Rb2Cr(SO4)2·6H2O (P21/c): calculated and measured properties

Volume: calculated: r²SCAN+U 11.27 Å³/atom | lab: 11.29 Å³/atom (293 K, diffraction); 11.11 Å³/atom (100 K, diffraction)